First-principles data

Formula  Symmetry  System  Functional  Result  measured
CuPt-ordered Ga₀.₅Al₀.₅As  R3m  temperature: 100  hybrid DFT (HSE06)  lattice contribution to the thermal conductivity at 100 K, maximum over all directions (Boltzmann transport, HSE06) 206.27 W/m·K; isotopically pure mean κ_L at 100 K (HSE06, BTE) 214.99 W/m·K; τ_4ph⁻¹/τ_tot⁻¹ for heat-carrying phonons at T = 100 K (HSE06, Boltzmann equation) 2.1 %; MFP below which phonons contribute 50% of κ_lat at 100 K (HSE06, BTE) 1495.0 nm; a-axis lattice thermal conductivity at 100 K (BTE, HSE06) 206.27 W/m·K; κ_lat along the b axis at 100 K from the phonon Boltzmann equation in HSE06 206.27 W/m·K  -
Ta₄Al₅  I4/mmm  -  DFT (r2SCAN)  rigidity modulus 89 GPa; elastic modulus 224 GPa  -
Bi₂Ge₂S₅  Pnma  -  hybrid DFT (HSE06)  computed VBM–CBM gap 1.64 eV  -
magnesium indium sulfide (MgIn₂S₄)  P4₁22  -  HSEsol  mean atomic volume 21.6 Å³/atom  MgIn2S4 (Fd-3m): volume 21.80 Å³/atom (diffraction)
CdWN₂  P6₃/mmc  -  DFT (r2SCAN)  compression modulus 223 GPa  -
Bi2SnTe4  R-3m  -  optB86b-vdW  formation enthalpy -0.25 eV atom⁻¹  formation enthalpy -170.5 kJ/mol (298 K, EMF)
barium tetragermanate-type BaSi₄O₉  P321  -  DFT (r2SCAN)  r2SCAN BTE mean free path Λ_50 at 50% thermal conductivity accumulation at 300 K 19.4 nm; 4ph scattering rate Γ_4ph normalised by the total rate for heat-carrying modes at 300 K (BTE with r2SCAN force constants) 6.6 %  -
AuGeTe  P2₁3  -  DFT (r2SCAN)  mean atomic volume 23.5 Å³/atom  -
CaAs2  I4122  -  DFT (r2SCAN)  magnetization M 0.00 μ_B/atom  -
cubic BaNbO₃  -  -  linear response in r2SCAN  EPC constant λ (r2SCAN, SOC-corrected where applicable) 0.20  -
ordered Mg₀.₈Zn₀.₂Se  P2₁  temperature: 900, bands: hse06, carriers: electrons, doping: 19  strained cells' levels (r2SCAN, without spin-orbit coupling)  electron DP constant 3.9 eV  -
tin disulfide (SnS₂)  I4̄2d  -  DFT (r2SCAN)  ρ 3.49 g/cm^3; energy relative to competing phases 82 meV per atom; E_coh per atom 3.47 eV atom⁻¹  SnS2 (P-3m1): density 4.5 g/cm³ (288 to 298 K), cohesive energy 3.49 eV per atom (heats of formation)
Pb₃CdNb₂O₉  Cm  -  DFT (r2SCAN)  mean atomic volume 14.7 Å³/atom  -
chalcopyrite ZnSiP2  I-42d  -  DFT (r2SCAN)  largest eigenvalue of κ_lat (r2SCAN, phonon BTE, T = 300 K) 28.00 W/m·K  -
In₂Te(011̄2)  P3̄m1  -  r2SCAN+rVV10  surface energy per unit area 0.44 J/m²  -
Y₅W₂O₁₂  C2/m  -  r2SCAN+U  compression modulus 173 GPa  -